Relaxed structures from a DFT study of interstitial Ag in HfSiO4 (I41/amd)

They can include metastable forms and reference structures, such as a clean host or a free molecule. Learned potentials proposed many of the starting structures, and made any amorphous part.

A periodic cell (AgHf42O168Si42, charge -3), relaxed in r2SCAN:
253
Lattice="-13.1625 0 5.9708 -6.5812 -13.1625 0 3.2906 3.2906 14.927" pbc="T T T"
O -4.476 -8.226 0.323
Si -3.258 -4.932 0.729
O -6.577 -12.726 1.15
O -6.571 -10.294 1.16
O -9.861 -12.724 1.815
O -3.273 -6.157 1.792
O -3.275 -3.709 1.8
Si -6.577 -11.513 2.231
Hf -3.284 -1.642 2.225
Si -6.556 -4.941 2.253
O -7.772 -8.214 2.649
O -5.348 -8.237 2.645
O -1.207 -1.633 2.625
O -5.354 -1.622 2.653
O -11.916 -11.562 3.335
O -7.793 -11.514 3.308
O -7.773 -4.923 3.318
O -5.348 -4.941 3.337
Hf -9.86 -11.51 3.734
Si -6.56 -8.22 3.732
Hf -9.825 -4.923 3.745
Hf -3.276 -4.929 3.721
Si -6.557 -1.646 3.747
O -9.84 -9.44 4.147
O -9.821 -7 4.147
O -3.317 -7.031 4.091
O -3.32 -2.823 4.103
O -3.256 -0.409 4.142
O -9.845 -2.863 4.164
O -13.067 -9.444 4.846
O -6.585 -9.445 4.799
O -13.106 -7 4.835
O -6.553 -7.005 4.812
O -6.537 -2.861 4.828
O -6.579 -0.428 4.818
O -0.01 -0.42 4.795
Hf -13.156 -11.52 5.226
Hf -6.583 -11.513 5.223
Si -9.835 -8.219 5.219
Hf -13.122 -4.926 5.213
Si -9.849 -1.638 5.227
Si -3.296 -1.634 5.213
Hf -6.462 -4.932 5.262
O -2.095 -4.9 5.394
O -17.667 -11.511 5.638
O -15.212 -11.509 5.639
O -11.076 -11.517 5.644
O -8.649 -11.511 5.635
O -11.038 -4.935 5.64
O -8.596 -4.93 5.651
O -4.417 -4.916 5.668
O -4.538 -8.254 6.267
O -15.203 -8.227 6.283
O -11.049 -8.215 6.296
O -8.627 -8.223 6.305
O -2.084 -1.685 6.296
O -11.072 -1.644 6.3
O -8.638 -1.648 6.315
O -4.516 -1.578 6.285
Si -16.439 -11.513 6.697
Si -9.861 -11.516 6.72
Hf -13.131 -8.224 6.711
Hf -6.565 -8.223 6.726
Si -9.818 -4.933 6.718
Hf -13.15 -1.633 6.693
Hf -6.567 -1.639 6.729
Si -3.093 -4.873 6.804
O -13.144 -10.297 7.137
O -6.591 -10.298 7.128
O -13.1 -6.143 7.099
O -6.552 -6.147 7.147
O -13.104 -3.703 7.093
O -6.58 0.433 7.116
O -0.01 0.429 7.129
O -6.555 -3.708 7.16
O -16.441 -10.3 7.782
O -9.855 -10.293 7.789
O -9.835 -6.151 7.8
O -3.494 -6.173 7.824
O -9.847 -3.716 7.797
O -3.619 -3.635 7.837
O -9.868 0.429 7.777
O -3.267 0.435 7.799
Si -13.148 -11.521 8.203
Hf -16.43 -8.224 8.188
Hf -9.855 -8.222 8.204
Hf -3.297 -8.185 8.2
Si -13.11 -4.924 8.164
Si -6.565 -4.932 8.228
Hf -3.318 -1.659 8.224
Hf -9.868 -1.647 8.205
Si 0.013 1.646 8.207
O -14.357 -8.211 8.589
O -11.921 -8.221 8.576
O -7.8 -8.212 8.636
O -5.382 -8.246 8.626
O -1.22 -1.684 8.618
O -11.942 -1.622 8.596
O -7.805 -1.635 8.64
O -5.384 -1.571 8.636
O -14.345 -4.928 9.191
O -18.527 -11.52 9.28
O -14.378 -11.541 9.259
O -11.925 -11.542 9.266
O -11.901 -4.923 9.251
O -7.804 -4.935 9.281
O -1.204 1.654 9.288
O 1.234 1.654 9.279
O -5.407 -4.947 9.366
Hf -16.457 -11.53 9.68
Hf -9.867 -11.516 9.7
Si -13.132 -8.224 9.663
Si -6.584 -8.22 9.714
Hf -9.85 -4.938 9.715
Hf -3.338 -4.935 9.743
Si 0.006 -1.663 9.693
Si -13.156 -1.627 9.676
Si -6.59 -1.635 9.72
O -16.442 -9.457 10.104
O -9.863 -9.443 10.098
O -9.885 -7.016 10.14
O -3.324 -6.998 10.148
O -9.868 -2.865 10.123
O -3.3 -2.851 10.146
O -9.902 -0.449 10.083
O -3.289 -0.419 10.132
O -13.128 -9.464 10.687
O -13.099 -7.008 10.713
O -13.129 -2.85 10.73
O -6.582 -9.44 10.787
O -6.592 -7.007 10.8
O -6.57 -2.851 10.785
O -6.591 -0.43 10.813
O 0.007 -0.423 10.757
Hf -13.15 -4.947 11.102
Si -16.48 -8.223 11.167
Si -9.887 -8.25 11.204
Si -3.297 -8.229 11.198
Hf -6.575 -4.903 11.218
Si -9.862 -1.639 11.193
Si -3.284 -1.634 11.213
Hf -6.623 1.634 11.185
Hf 0.022 1.642 11.183
O -15.318 -11.645 11.511
O -17.703 -11.518 11.612
O -11.07 -4.945 11.624
O -8.64 -4.892 11.593
O -4.497 -4.922 11.641
O -2.059 -4.924 11.613
O -2.06 1.631 11.596
O -4.498 1.681 11.612
O 2.085 1.659 11.601
O -15.28 -8.173 12.245
O -11.091 -8.326 12.296
O -8.654 -8.257 12.27
O -4.516 -8.226 12.28
O -11.079 -1.631 12.27
O -8.642 -1.608 12.271
O -4.497 -1.63 12.295
O -2.064 -1.634 12.283
Hf -13.23 -8.336 12.694
Hf -6.575 -8.213 12.689
Si -9.839 -4.901 12.695
Si -3.253 -4.927 12.694
Hf -13.157 -1.665 12.667
Hf 0.019 -1.661 12.669
Hf -6.559 -1.526 12.734
Si -9.878 1.637 12.665
Si -3.272 1.616 12.679
O -13.618 -10.376 12.82
O -13.448 -6.089 12.915
O -13.209 -3.686 13.032
O -6.575 -10.295 13.098
O -6.572 -6.121 13.11
O -6.556 -3.67 13.11
O 0.014 0.431 13.087
O -6.466 0.551 13.146
O -16.455 -10.297 13.73
O -9.726 -6.135 13.744
Si -14.194 -4.825 13.72
O -9.806 -10.355 13.783
O -3.268 -6.146 13.773
O -9.827 -3.68 13.761
O -3.26 -3.714 13.779
O -9.851 0.439 13.766
O -3.26 0.401 13.756
Hf -9.828 -8.305 14.179
Hf -3.272 -8.22 14.171
Si -6.55 -4.891 14.183
Hf -9.861 -1.633 14.186
Hf -3.263 -1.646 14.191
Si 0.006 1.645 14.17
Si -6.478 1.959 14.19
Ag -11.911 -6.672 14.442
O -12.37 -9.535 14.456
O -14.452 -8.231 14.607
O -7.768 -8.223 14.579
O -5.348 -8.21 14.594
O -11.935 -1.634 14.589
O -7.769 -1.591 14.594
O -5.334 -1.626 14.624
O -1.187 -1.643 14.581
O 1.232 1.648 15.24
O -14.377 -4.937 15.34
O -7.736 -4.881 15.285
O -5.318 -4.923 15.25
O -5.326 1.443 15.325
O -1.2 1.641 15.261
O -7.74 1.77 15.268
O -11.811 -4.766 15.45
Si -13.068 -8.356 15.56
Hf -9.81 1.68 15.642
Si -6.562 -8.211 15.672
Hf -3.258 -4.934 15.671
Si -6.562 -1.617 15.687
Hf -3.307 1.621 15.687
Hf -9.856 -4.883 15.753
O -16.477 -9.439 16.087
O -9.888 -9.424 16.077
O -9.68 -6.975 16.137
O -3.258 -2.865 16.099
O -9.795 -2.81 16.1
O -9.841 -0.39 16.09
O -3.227 -0.44 16.097
O -13.141 -9.446 16.829
O -13.245 -7.091 16.796
O -6.559 -6.999 16.753
O -13.169 -2.836 16.782
O -6.547 -2.848 16.753
O -6.602 -0.436 16.795
Hf -13.085 -4.973 17.079
Si -9.832 -8.205 17.169
Hf -6.548 -4.915 17.153
Si -9.831 -1.599 17.173
Hf -6.555 1.651 17.158
O -8.59 -4.888 17.624
O -4.484 1.633 17.607
O -8.638 1.654 17.574
O -11.032 -4.965 17.685
O -11.046 -8.19 18.25
O -11.057 -1.624 18.24
O -15.264 -8.252 18.268
O -8.627 -1.622 18.266
Hf -13.161 -8.211 18.603
Si -9.858 1.656 18.642
Si -9.799 -4.935 18.703
O -13.14 -6.158 19.075
O -13.13 -3.702 19.077
O -6.559 2.867 19.091
O -9.851 0.441 19.722
O -9.865 2.864 19.735
Si -13.132 -4.934 20.127
O -11.906 -1.633 20.559

A periodic cell (AgHf42O168Si42, charge -2, atomic moments summing to 0.8 μB), relaxed in r2SCAN with forces of up to 0.11 eV/Å left:
253
Lattice="-13.1625 0 5.9708 -6.5812 -13.1625 0 3.2906 3.2906 14.927" pbc="T T T"
O -4.482 -8.181 0.333
Si -3.29 -4.912 0.744
O -7.932 -12.24 1.055
O -6.591 -10.192 1.194
O -3.277 -6.126 1.825
O -3.299 -3.708 1.832
O -10.093 -12.748 1.89
Si -6.745 -11.557 2.149
Si -6.576 -4.925 2.239
Hf -3.332 -1.6 2.254
O -1.239 -1.668 2.649
O -7.785 -8.185 2.656
O -5.342 -8.174 2.67
O -5.387 -1.676 2.663
O -7.791 -4.936 3.316
O -5.363 -4.924 3.322
O -11.952 -11.479 3.35
O -7.795 -11.487 3.428
O -5.404 -11.332 3.373
Hf -9.867 -11.526 3.729
Si -6.569 -8.206 3.734
Hf -9.865 -4.961 3.714
Hf -3.29 -4.915 3.73
Si -6.599 -1.649 3.741
O -9.871 -9.448 4.148
O -9.864 -7.019 4.145
O -9.822 -2.886 4.1
O -3.271 -6.984 4.16
O -3.295 -2.862 4.164
O -3.293 -0.433 4.176
O -13.138 -9.438 4.812
O -6.588 -9.394 4.845
O -13.147 -7.02 4.797
O -6.57 -6.985 4.814
O -6.597 -2.863 4.818
O 0.052 -0.471 4.771
O -6.579 -0.429 4.814
Hf -13.115 -11.513 5.208
Hf -6.561 -11.505 5.179
Si -9.864 -8.234 5.223
Hf -13.162 -4.974 5.207
Hf -6.581 -4.93 5.232
Si -9.862 -1.703 5.212
Si -3.294 -1.649 5.244
O -17.538 -11.37 5.598
O -15.139 -11.411 5.593
O -11.086 -4.966 5.624
O -8.654 -4.952 5.635
O -4.506 -4.927 5.645
O -2.075 -4.939 5.646
O -11.069 -11.514 5.656
O -8.633 -11.525 5.674
O -11.102 -1.868 6.239
O -15.215 -8.206 6.293
O -11.08 -8.242 6.305
O -8.65 -8.23 6.306
O -4.486 -8.206 6.313
O -8.653 -1.675 6.299
O -4.512 -1.655 6.319
O -2.081 -1.635 6.325
Si -9.85 -11.522 6.729
Si -16.317 -11.378 6.69
Hf -13.149 -8.252 6.72
Hf -6.569 -8.227 6.713
Si -9.874 -4.973 6.711
Si -3.289 -4.933 6.723
Hf -13.29 -1.827 6.71
Hf -6.589 -1.635 6.732
O -13.141 -10.299 7.143
O -6.561 -10.295 7.136
O -13.148 -6.211 7.139
O -6.571 -6.147 7.132
O -13.194 -3.833 7.09
O -6.574 -3.716 7.136
O -6.559 0.434 7.135
O 0.02 0.415 7.123
Ag -11.772 0.138 7.345
O -9.861 -10.307 7.812
O -16.402 -10.21 7.807
O -9.871 -6.193 7.786
O -3.28 -6.147 7.805
O -9.864 -3.79 7.816
O -3.278 -3.719 7.804
O -3.29 0.426 7.811
O -9.599 0.553 7.766
Si -13.153 -11.517 8.221
Hf -16.444 -8.181 8.225
Hf -9.858 -8.238 8.215
Hf -3.258 -8.225 8.218
Si -13.155 -5.002 8.222
Si -6.569 -4.934 8.211
Hf -9.871 -1.716 8.218
Hf -3.282 -1.642 8.217
Si 0.01 1.637 8.194
O -14.365 -8.221 8.634
O -11.929 -8.242 8.639
O -7.782 -8.225 8.608
O -5.338 -8.225 8.623
O -7.76 -1.614 8.617
O -5.339 -1.642 8.636
O -1.207 -1.641 8.625
O -11.974 -2.105 8.691
O -14.349 -11.476 9.322
O -11.929 -11.521 9.294
O -14.379 -4.953 9.29
O -11.948 -4.993 9.307
O -7.789 -4.938 9.285
O -5.349 -4.928 9.286
O -1.208 1.631 9.278
O 1.227 1.641 9.279
Hf -16.484 -11.475 9.707
Si -13.15 -8.231 9.713
Si -6.565 -8.226 9.689
Hf -9.867 -4.941 9.699
Hf -3.279 -4.942 9.709
Si -13.168 -1.73 9.699
Si -6.564 -1.628 9.703
Si 0.013 -1.641 9.697
Hf -3.282 1.646 9.706
O -16.426 -9.415 10.135
O -9.848 -9.444 10.126
O -9.849 -7.013 10.12
O -3.247 -7.014 10.113
O -9.82 -2.876 10.141
O -3.28 -2.859 10.12
O -9.918 -0.42 10.093
O -3.277 -0.426 10.122
O -6.596 -9.454 10.745
O -6.582 -6.997 10.749
O -13.142 -9.44 10.798
O -13.158 -7.016 10.793
O -13.267 -2.891 10.846
O -6.574 -2.845 10.782
O -6.561 -0.416 10.787
O 0.014 -0.425 10.776
Hf -13.163 -11.506 11.195
Si -16.429 -8.202 11.211
Si -9.863 -8.225 11.204
Si -3.251 -8.241 11.196
Hf -13.166 -4.948 11.215
Hf -6.591 -4.916 11.182
Si -9.872 -1.63 11.183
Si -3.283 -1.642 11.198
Hf 0.007 1.663 11.186
O -17.654 -11.518 11.622
O -15.228 -11.517 11.612
O -11.094 -4.94 11.621
O -8.671 -4.909 11.581
O -4.498 -4.937 11.609
O -2.06 -4.913 11.594
O -4.503 1.653 11.609
O -2.07 1.651 11.61
O 2.077 1.667 11.596
O -4.513 -8.281 12.187
O -15.214 -8.211 12.291
O -11.077 -8.223 12.274
O -8.651 -8.221 12.289
O -11.082 -1.662 12.273
O -8.652 -1.607 12.265
O -4.503 -1.634 12.271
O -2.065 -1.636 12.272
Hf -13.121 -8.227 12.707
Hf -6.574 -8.171 12.669
Si -9.863 -4.937 12.685
Si -3.272 -4.918 12.681
Hf -13.16 -1.647 12.676
Hf -6.578 -1.631 12.683
Hf 0.003 -1.636 12.68
Si -9.859 1.645 12.693
Si -3.29 1.651 12.689
O -6.705 -6.057 13.002
O -13.161 -10.299 13.113
O -6.559 -10.293 13.095
O -13.151 -6.152 13.109
O -13.147 -3.719 13.126
O -6.573 -3.676 13.106
O -6.585 0.434 13.107
O -0.02 0.434 13.084
O -3.281 -3.686 13.742
O -16.438 -10.299 13.768
O -9.872 -10.298 13.769
O -9.836 -6.154 13.765
O -3.226 -6.117 13.762
O -9.854 -3.719 13.763
O -9.861 0.429 13.773
O -3.303 0.431 13.761
Hf -9.746 -8.235 14.213
Si -13.145 -4.939 14.191
Si -6.582 -4.92 14.159
Hf -9.865 -1.646 14.171
Hf -3.291 -1.635 14.183
Si -6.586 1.646 14.188
Si -0.052 1.649 14.164
Hf -3.39 -8.177 14.268
O -5.438 -7.755 14.306
O -7.678 -8.315 14.63
O -14.335 -8.225 14.594
O -11.893 -8.23 14.605
O -11.931 -1.644 14.593
O -7.797 -1.647 14.588
O -5.362 -1.634 14.59
O -1.216 -1.624 14.591
O -5.354 -4.922 15.225
O -1.266 1.635 15.238
O -14.364 -4.94 15.265
O -11.926 -4.945 15.265
O -7.78 -4.939 15.26
O -7.799 1.64 15.273
O -5.37 1.644 15.264
O 1.135 1.601 15.271
Si -6.278 -8.298 15.681
Si -13.116 -8.232 15.675
Hf -9.847 -4.94 15.666
Hf -3.269 -4.923 15.66
Si -6.58 -1.655 15.667
Hf -9.869 1.651 15.68
Hf -3.303 1.651 15.678
O -9.843 -9.451 16.096
O -16.395 -9.445 16.062
O -9.815 -7.012 16.079
O -9.858 -2.864 16.078
O -3.28 -2.839 16.078
O -9.867 -0.426 16.089
O -3.298 -0.417 16.089
O -13.154 -2.858 16.745
O -6.572 -2.872 16.745
O -6.589 -0.435 16.739
O -13.147 -9.452 16.753
O -13.143 -7.009 16.75
O -6.47 -7.041 16.766
Si -9.842 -8.226 17.163
Hf -6.55 -4.985 17.151
Hf -13.144 -4.935 17.166
Si -9.866 -1.649 17.157
Hf -6.587 1.643 17.175
O -11.062 -4.938 17.569
O -8.632 -4.946 17.569
O -8.659 1.664 17.617
O -4.518 1.658 17.583
O -15.211 -8.244 18.249
O -11.077 -8.231 18.212
O -11.086 -1.667 18.232
O -8.653 -1.651 18.238
Si -9.847 -4.946 18.648
Hf -13.155 -8.211 18.661
Si -9.894 1.67 18.683
O -13.128 -6.109 19.042
O -13.152 -3.696 19.064
O -6.583 2.851 19.106
O -9.936 0.396 19.704
O -9.941 2.85 19.805
Si -13.146 -4.911 20.145
O -11.95 -1.647 20.554

A periodic cell (AgHf42O168Si42, atomic moments summing to 0.8 μB), relaxed in r2SCAN:
253
Lattice="-13.1625 0 5.9708 -6.5812 -13.1625 0 3.2906 3.2906 14.927" pbc="T T T"
O -4.507 -8.204 0.341
Si -3.28 -4.931 0.747
O -6.576 -12.739 1.157
O -6.593 -10.307 1.165
O -9.881 -12.741 1.834
O -3.282 -6.147 1.828
O -3.263 -3.719 1.828
Si -6.584 -11.526 2.24
Si -6.576 -4.964 2.235
Hf -3.245 -1.654 2.226
O -5.289 -1.779 2.585
O -7.802 -8.247 2.654
O -5.367 -8.238 2.655
O -1.193 -1.65 2.656
O -11.961 -11.485 3.336
O -7.802 -11.533 3.317
O -7.795 -4.98 3.31
O -5.356 -4.969 3.311
Hf -9.868 -11.532 3.739
Si -6.584 -8.26 3.729
Hf -9.864 -4.971 3.728
Hf -3.286 -4.941 3.735
Si -6.411 -1.844 3.729
Ag -8.088 0.013 4.038
O -9.874 -7.03 4.146
O -3.291 -7.013 4.149
O -9.874 -2.908 4.133
O -9.873 -9.458 4.151
O -3.277 -2.873 4.155
O -3.272 -0.445 4.155
O -6.579 -9.471 4.81
O -6.581 -7.052 4.816
O -13.165 -6.968 4.806
O -6.535 -3.003 4.832
O -6.16 -0.649 4.844
O 0.011 -0.435 4.818
O -13.121 -9.36 4.856
Hf -6.573 -11.533 5.226
Hf -13.093 -11.386 5.247
Si -9.871 -8.241 5.231
Hf -6.576 -5.013 5.245
Hf -13.157 -4.922 5.224
Si -9.948 -1.717 5.234
Si -3.263 -1.66 5.239
O -17.692 -11.46 5.642
O -11.047 -11.515 5.642
O -8.632 -11.526 5.645
O -8.651 -4.97 5.64
O -4.499 -4.964 5.646
O -11.083 -4.938 5.644
O -2.067 -4.939 5.643
O -15.253 -11.282 5.672
O -8.661 -1.643 6.248
O -15.236 -8.2 6.312
O -11.081 -8.218 6.318
O -8.652 -8.243 6.306
O -4.508 -8.229 6.312
O -2.038 -1.649 6.305
O -11.104 -1.743 6.362
O -4.441 -1.724 6.366
Si -16.468 -11.457 6.72
Si -9.841 -11.524 6.729
Hf -6.583 -8.253 6.724
Hf -13.158 -8.198 6.733
Si -9.864 -4.945 6.722
Si -3.282 -4.947 6.724
Hf -6.525 -1.682 6.722
Hf -13.163 -1.648 6.726
O -6.579 -10.311 7.135
O -6.578 -6.178 7.144
O -13.161 -6.141 7.135
O -13.169 -3.715 7.138
O -6.579 -3.743 7.149
O -6.596 0.436 7.087
O 0.01 0.42 7.136
O -13.134 -10.276 7.165
O -16.5 -10.28 7.842
O -9.863 -10.307 7.806
O -9.87 -6.158 7.804
O -3.281 -6.163 7.803
O -9.843 -3.725 7.799
O -3.276 -3.737 7.812
O -9.869 0.444 7.757
O -3.276 0.419 7.802
Si -13.166 -11.533 8.2
Hf -16.455 -8.216 8.223
Hf -9.875 -8.228 8.216
Hf -3.294 -8.23 8.213
Si -6.577 -4.957 8.222
Si -13.161 -4.93 8.217
Hf -3.268 -1.659 8.22
Hf -9.86 -1.639 8.205
Si -0.004 1.636 8.213
O -14.381 -8.221 8.632
O -11.947 -8.213 8.633
O -7.804 -8.234 8.624
O -5.371 -8.238 8.628
O -11.928 -1.637 8.639
O -7.788 -1.638 8.604
O -5.36 -1.639 8.623
O -1.203 -1.647 8.624
O -18.53 -11.533 9.291
O -14.382 -11.526 9.281
O -11.95 -11.545 9.286
O -7.794 -4.954 9.297
O -5.359 -4.95 9.296
O -14.374 -4.94 9.298
O -11.941 -4.932 9.288
O -1.221 1.641 9.292
O 1.211 1.644 9.292
Hf -16.455 -11.509 9.699
Si -13.164 -8.227 9.711
Si -6.59 -8.229 9.704
Hf -9.867 -4.935 9.701
Hf -3.285 -4.937 9.707
Si -13.142 -1.65 9.712
Si -6.582 -1.644 9.698
Si 0.012 -1.636 9.7
Hf -3.295 1.642 9.708
O -16.45 -9.443 10.133
O -9.887 -9.444 10.12
O -9.876 -7.009 10.122
O -3.308 -7.013 10.113
O -9.856 -2.855 10.107
O -3.289 -2.859 10.12
O -9.857 -0.424 10.103
O -3.285 -0.426 10.122
O -13.163 -9.449 10.785
O -6.598 -9.445 10.781
O -13.163 -7.014 10.793
O -6.592 -7.013 10.783
O -13.15 -2.869 10.784
O -6.581 -2.864 10.774
O -6.582 -0.431 10.782
O 0.004 -0.419 10.777
Si -16.453 -8.226 11.205
Si -9.885 -8.227 11.199
Si -3.331 -8.228 11.19
Hf -13.159 -4.94 11.198
Hf -6.58 -4.939 11.195
Si -9.859 -1.639 11.187
Si -3.285 -1.642 11.2
Hf -6.579 1.642 11.194
Hf -0.007 1.652 11.197
O -17.662 -11.522 11.606
O -15.227 -11.515 11.61
O -11.087 -4.923 11.598
O -8.653 -4.923 11.603
O -4.51 -4.94 11.612
O -2.079 -4.918 11.603
O -4.509 1.65 11.614
O -2.078 1.656 11.619
O 2.059 1.653 11.61
O -15.236 -8.223 12.281
O -11.098 -8.23 12.283
O -8.669 -8.23 12.277
O -4.542 -8.228 12.272
O -11.075 -1.641 12.267
O -8.645 -1.638 12.269
O -4.503 -1.644 12.275
O -2.069 -1.636 12.278
Hf -13.167 -8.228 12.7
Hf -6.599 -8.227 12.689
Si -9.873 -4.926 12.676
Si -3.291 -4.934 12.687
Hf -13.145 -1.652 12.691
Hf -6.573 -1.648 12.684
Hf 0.008 -1.624 12.686
Si -9.865 1.646 12.684
Si -3.296 1.655 12.698
O -13.148 -10.302 13.112
O -6.573 -10.294 13.095
O -13.166 -6.156 13.107
O -6.589 -6.154 13.102
O -13.147 -3.723 13.101
O -6.573 -3.721 13.096
O -6.569 0.427 13.108
O 0.005 0.438 13.098
O -9.881 -6.146 13.74
O -16.453 -10.303 13.766
O -9.884 -10.297 13.789
O -3.293 -6.152 13.768
O -9.871 -3.714 13.762
O -3.288 -3.72 13.766
O -9.866 0.43 13.764
O -3.297 0.435 13.775
Hf -9.874 -8.214 14.184
Hf -3.311 -8.228 14.181
Si -13.16 -4.937 14.182
Si -6.578 -4.935 14.178
Hf -3.282 -1.651 14.182
Hf -9.863 -1.642 14.177
Si -6.567 1.643 14.188
Si 0.006 1.656 14.173
O -14.384 -8.258 14.592
O -7.798 -8.257 14.587
O -11.948 -8.201 14.621
O -5.371 -8.229 14.602
O -7.791 -1.656 14.586
O -5.359 -1.659 14.591
O -11.934 -1.645 14.593
O -1.208 -1.635 14.598
O -1.212 1.661 15.239
O -14.377 -4.913 15.258
O -11.944 -4.944 15.262
O -7.793 -4.923 15.256
O -5.363 -4.944 15.259
O -7.794 1.637 15.263
O -5.368 1.644 15.293
O 1.222 1.648 15.257
Si -13.179 -8.231 15.687
Si -6.591 -8.237 15.676
Hf -9.864 -4.919 15.657
Hf -3.291 -4.946 15.67
Si -6.577 -1.666 15.666
Hf -9.89 1.64 15.664
Hf -3.276 1.634 15.675
O -9.752 -6.983 16.004
O -16.468 -9.449 16.089
O -9.858 -2.853 16.081
O -3.288 -2.885 16.08
O -3.28 -0.462 16.069
O -9.874 -0.428 16.075
O -9.915 -9.425 16.155
O -13.279 -6.984 16.73
O -6.578 -2.878 16.75
O -6.59 -0.448 16.743
O -13.159 -9.443 16.777
O -6.594 -7.019 16.753
O -13.156 -2.848 16.752
Si -9.872 -8.124 17.156
Hf -6.584 -4.95 17.166
Hf -13.165 -4.906 17.159
Si -9.865 -1.638 17.163
Hf -6.644 1.599 17.151
O -8.695 1.592 17.535
O -11.085 -4.891 17.57
O -8.655 -4.928 17.58
O -4.418 1.456 17.598
O -11.115 -7.717 18.109
O -11.083 -1.624 18.239
O -8.647 -1.642 18.241
O -15.293 -8.219 18.252
Hf -13.258 -8.079 18.651
Si -9.874 -4.894 18.655
Si -9.883 1.646 18.652
O -13.201 -6.062 19.05
O -13.156 -3.669 19.082
O -6.938 2.776 19.086
O -9.865 0.435 19.735
O -9.872 2.86 19.734
Si -13.163 -4.879 20.163
O -11.937 -1.629 20.564
